{"compound": "zinc blende germanium carbide", "space_group": "#216", "system": "biaxial ε∥ = +1%, (001) plane", "method": "DFT (LDA)", "cell volume per atom [Å³ per atom]": 12.0}
{"compound": "Sc2BiFeO6", "space_group": "#146", "system": "(11-20) in-plane biaxial strain of +4.5%, no out-of-plane cell relaxation", "method": "DFT (LDA)", "magnetic moment [μ_B/atom]": 0.50}
{"compound": "YSc2Al3N6", "space_group": "#12", "method": "DFT-PBEsol", "remark": "doubtful", "mean NN distance [angstrom]": 2.154, "lattice constant c [angstrom]": 6.205, "β angle of the conventional unit cell [°]": 108.5, "average nearest-neighbor distance at the 6-coordinate Al site [angstrom]": 2.197}
{"compound": "Rh3Ni2Al2P", "space_group": "#55", "method": "DFT-PBE", "formation enthalpy [eV per atom]": -0.69}
{"compound": "MoAl", "space_group": "#65", "method": "rSCAN", "DOS within ~0.2 eV of EF [states/eV per atom]": 0.511, "average band velocity magnitude at EF [10⁵ m/s]": 6.533}
{"compound": "altaite (lead(II) telluride)", "lab value": "volume = 33.90 Å³/atom (diffraction)", "method": "SevenNet-l3i5 (machine-learned potential)", "cell volume per atom [Å³ per atom]": 35.4}
{"compound": "L12 AlNi3", "lab value": "ordered moment = 0.075 μB (cubic Cu3Au type (L1_2), for Ni, magnetisation)", "method": "WC", "DOS within ~0.2 eV of EF [states/eV per atom]": 0.949, "average band velocity magnitude at EF [10⁵ m/s]": 2.293, "degree of spin polarisation around EF [%]": -32.59, "maximum local spin moment [μB]": 0.196}
{"compound": "Y3ScMg4", "space_group": "#229", "method": "DFT-PBE", "DOS within ~0.2 eV of EF [states/eV per atom]": 1.289, "shear modulus (VRH average) [GPa]": 21.83, "E_Hill [GPa]": 55.96, "elastic modulus C11 [GPa]": 53.60, "elastic modulus C12 [GPa]": 37.35, "elastic modulus C44 [GPa]": 41.21}
{"compound": "CsRbSnBr2Cl4", "space_group": "#119", "system": "+1.5% [100]/[001] shear strain", "method": "DFT-PBE", "E_strain [meV atom⁻¹]": 0.135, "shear component of the stress tensor [GPa]": 0.082}
{"compound": "Pd3Ni3Mg2N2", "space_group": "#99", "method": "DFT-PBE", "DOS within ~0.2 eV of EF [states/eV per atom]": 0.646}
{"compound": "BaTaO3", "space_group": "#221", "method": "WC", "DOS within ~0.2 eV of EF [states/eV per atom]": 0.230}
{"compound": "Suzuki-type Na6MnCl8", "system": "-3% strain applied along the [110] axis", "method": "DFT-PBEsol", "remark": "doubtful", "electron effective mass m* [m_e]": 7.04}
{"compound": "In3Ga2AlP6", "space_group": "Cm", "method": "DFT-PBEsol", "electron effective mass m* [m_e]": 0.11}
{"compound": "CoBC", "space_group": "#187", "system": "P = 1.5 GPa", "method": "WC", "magnetic moment [μ_B/atom]": 0.53}
{"compound": "In2AsBi", "space_group": "#115", "method": "rSCAN", "calculated band gap [eV]": 0.00}
{"compound": "B2 NiAl", "space_group": "Pm-3m", "system": "+3% shear strain between [110] and [001]", "lab value": "unstrained NiAl (CsCl structure, Pm-3m): band gap = 0 eV (metallic, no gap)", "method": "DFT-PBE", "calculated band gap [eV]": 0.00}